{"formula": "TiTaAl6", "sg": "Cmmm", "xc": "PET-MAD-S 1.6 (machine-learned potential)", "remark": "without LO-TO splitting", "highest optical phonon frequency at Γ [1/cm]": 373}
{"formula": "BaVGe3O9", "sg": "P-6c2", "xc": "PBE+U", "volume [Å3/atom]": 15.0}
{"formula": "niobium pentoxide", "sg": "C2/m", "expt.": "Nb2O5 (phase not stated): density 4.55 g/cm³", "xc": "PBE", "mass density [g cm⁻³]": 3.448, "mean NN distance [Å]": 1.864, "lattice constant a [Å]": 8.542, "b lattice parameter [Å]": 6.729, "conventional-cell β [degrees]": 130.0, "avg. NN distance at the Nb site (5 neighbors) [Å]": 1.943}
{"formula": "Sr3Cd", "sg": "Fm-3m", "xc": "PW91", "lowest q = 0 optical phonon frequency ν_opt (minus sign if imaginary) [1/cm]": 42.22}
{"formula": "WMoS4", "sg": "P-6m2", "case": "+2.25% biaxial strain in the (0001) plane", "expt.": "unstrained WMoS4 (alloy, P63/mmc): band gap 1.4 eV (photoluminescence at ambient conditions)", "xc": "HSEsol", "calculated electronic band gap [eV]": 1.03}
{"formula": "TiSn2S6", "sg": "P-3m1", "case": "+2.4% isotropic strain within the (0001) plane", "xc": "HSE06", "calculated lowest direct bandgap [eV]": 1.176}
{"formula": "As2Se3", "case": "sheet, +1.6% biaxial strain in its plane", "xc": "r²SCAN", "remark": "doubtful: it relaxed to a cell whose proportions differ from the given one's by over 8%", "strain energy [meV/atom]": 2.450, "average in-plane stress (tensile positive) [N/m]": 0.463}
{"formula": "Ge2InScTe5", "sg": "P-3m1", "xc": "rev-vdW-DF2", "volume [Å3/atom]": 29.1}
{"formula": "CsSnI2Br perovskite", "sg": "P4/mmm", "case": "uniaxial [100] strain of -0.75%", "xc": "PBEsol", "volume [Å3/atom]": 43.7}
{"formula": "AlGaZnO4", "sg": "R3m", "xc": "CHGNet 0.3.0 (machine-learned potential)", "lowest q = 0 optical phonon frequency ν_opt (minus sign if imaginary) [1/cm]": 99.01}
{"formula": "2H-tin disulfide", "case": "-3.6% uniaxial deformation along [1-100], cell otherwise fixed", "xc": "PBE+D3", "strain energy [meV/atom]": 12.44, "stress along the uniaxial loading direction (positive for tension) [GPa]": -4.888}
{"formula": "Ta2TiC3", "sg": "P-3m1", "xc": "PBE", "E_form [eV/atom]": -0.76}
{"formula": "GeZrO4", "sg": "Cmmm", "case": "uniaxial [010] strain of +2%", "expt.": "unstrained GeZrO4 (I41/a): volume 10.41 Å³/atom (diffraction)", "xc": "PET-MAD-S 1.6 (machine-learned potential)", "volume [Å3/atom]": 11.3}
{"formula": "WSeTe", "case": "2D form, uniaxially strained by +2.25% along a shortest lattice vector, transverse dimensions unchanged", "xc": "Stillinger-Weber (force field)", "strain energy [meV/atom]": 5.539, "in-plane uniaxial stress (+ tensile, − compressive) [N/m]": 2.288}
{"formula": "In3Ga3WO12", "sg": "R3", "xc": "optB86b-vdW", "E_form [eV/atom]": -1.93}
{"formula": "ordered Ge0.25Si0.75O2", "sg": "Fmm2", "case": "under 12 GPa", "xc": "r²SCAN", "calculated lowest direct bandgap [eV]": 5.635}
{"formula": "Mg2InAl3O8", "sg": "Cm", "xc": "PBEsol+D3(BJ)", "hole effective mass m_h* harmonically averaged over directions [m0]": 3.464}
{"formula": "MnZnPCl", "case": "2D form", "xc": "PBE", "remark": "not the ground state", "lattice constant a [Å]": 4.003, "mean NN distance [Å]": 2.379, "height difference Δz between the highest and lowest atoms [Å]": 3.509}
{"formula": "molybdenum phosphide", "sg": "P-6m2", "expt.": "volume 14.35 Å³/atom (diffraction)", "xc": "PET-OMAD-S (machine-learned potential)", "volume [Å3/atom]": 14.1}
{"formula": "ordered CdSe0.5Te0.5", "sg": "R3m", "xc": "SevenNet-l3i5 (machine-learned potential)", "lowest q = 0 optical phonon frequency ν_opt (minus sign if imaginary) [1/cm]": 29.37}
{"formula": "FeOsBi2I2", "sg": "P2/m", "case": "+3% isotropic strain within the (100) plane", "xc": "PBEsol", "average in-plane normal stress (+ tensile, − compressive) [GPa]": 2.888}
{"formula": "ordered Zr0.125Ti0.875N", "sg": "C2/m", "xc": "PBEsol", "shortest Zr–X distance (X in the first shell) [Å]": 2.184, "maximum distance from Zr to its first-shell neighbors [Å]": 2.188}
{"formula": "ordered Ge0.5Sn0.5S0.5Te0.5", "sg": "R3m", "xc": "MACE-MPA-0 (machine-learned potential)", "bulk modulus [GPa]": 35}
{"formula": "AgCuNiSn", "sg": "Pmm2", "xc": "PET-OMat-S (machine-learned potential)", "remark": "without LO-TO splitting", "highest optical phonon frequency at Γ [1/cm]": 203}
{"formula": "VPtS2Se2", "sg": "P-3m1", "case": "-1.6% isotropic strain within the (0001) plane", "xc": "vdW-DF-cx", "magnetic moment [μB/atom]": 0.18}
{"formula": "CdZnPt2F12", "sg": "P-1", "xc": "PBE+rVV10L", "remark": "doubtful", "hole effective mass m_h* harmonically averaged over directions [m0]": 3.590}
{"formula": "sodium sulfide", "sg": "P63/mmc", "case": "under 2 GPa", "expt.": "Na2S (cubic, Fm-3m) at ambient pressure: density 1.856 g/cm³ (287 K)", "xc": "PBE", "lattice constant a [Å]": 4.608, "c lattice constant [Å]": 6.340, "mass density [g cm⁻³]": 2.223, "mean NN distance [Å]": 2.806, "shortest S–X distance (X in the first shell) [Å]": 2.660, "maximum distance from S to its first-shell neighbors [Å]": 2.660}
{"formula": "TaAsBr", "case": "2D form", "xc": "PBEsol", "mean density of states in a window of roughly ±0.2 eV centred on E_F [states/eV per atom]": 1.030}
{"formula": "Ta2VTiSi4", "sg": "Pmm2", "xc": "r²SCAN", "volume [Å3/atom]": 14.9}
{"formula": "YAu2Cd", "sg": "Fm-3m", "xc": "PBEsol", "lowest q = 0 optical phonon frequency ν_opt (minus sign if imaginary) [1/cm]": 67.58}
{"formula": "W3Mn20C6", "sg": "Fm-3m", "xc": "PBE", "E_form [eV/atom]": -0.06}
{"formula": "B2 AlNi", "sg": "Pm-3m", "case": "(111) in-plane biaxial strain of +4.5%, no out-of-plane cell relaxation", "xc": "PBE", "lowest q = 0 optical phonon frequency ν_opt (minus sign if imaginary) [1/cm]": 218.9}